DFT results

## KNbO2 in Cm
HSE results
calculated least direct gap: 2.03 eV

## FrAl2SbTe2 in P-4m2
HSE results
calculated least direct gap: 1.64 eV
calculated band gap with spin-orbit coupling: 1.41 eV

## CaNd2Al2O7 in I4/mmm
HSE results
remark: 4f levels left out
calculated least direct gap: 5.15 eV
calculated band gap with spin-orbit coupling: 4.59 eV

## X2-Lu2SiO5 in C2/c
HSE results
calculated least direct gap: 6.25 eV
lab value: optical gap 6.6 eV (8 K)

## La2GaN3 in C2/c
HSE results
calculated least direct gap: 2.79 eV
calculated band gap with spin-orbit coupling: 2.63 eV

## Hg3Ga2S6 in C2
r²SCAN results
calculated least direct gap: 1.22 eV

## Li2ZrCl6 in P42/mnm
HSE results
calculated least direct gap: 4.33 eV

## Ba2ZrSe2S2 in Pnma
HSE results
calculated least direct gap: 2.99 eV
calculated band gap with spin-orbit coupling: 2.96 eV

## Cs4In3AlSi2P8 in P222
HSE results
calculated least direct gap: 2.15 eV

## CTGS (Ca3Ga3TaSi2O14)
r2SCANh results
calculated least direct gap: 5.81 eV
density: 4.66 g/cm³
energy above competing phases: 3 meV/atom
lab value: density 4.63 g/cm³ (langasite type, single crystal, 298 K)

## NaSrCu2ScTiS6 in P21
r²SCAN results
calculated least direct gap: 0.53 eV
calculated band gap with spin-orbit coupling: 0.44 eV

## GaAl2N3 in Cmc21
HSE results
calculated least direct gap: 4.80 eV
calculated band gap with spin-orbit coupling: 4.79 eV
density: 4.29 g/cm³
energy above competing phases: 2 meV/atom
lab value: GaAl2N3 (alloy, P63mc): band gap 4.87 eV (film, optical transmittance and reflectance)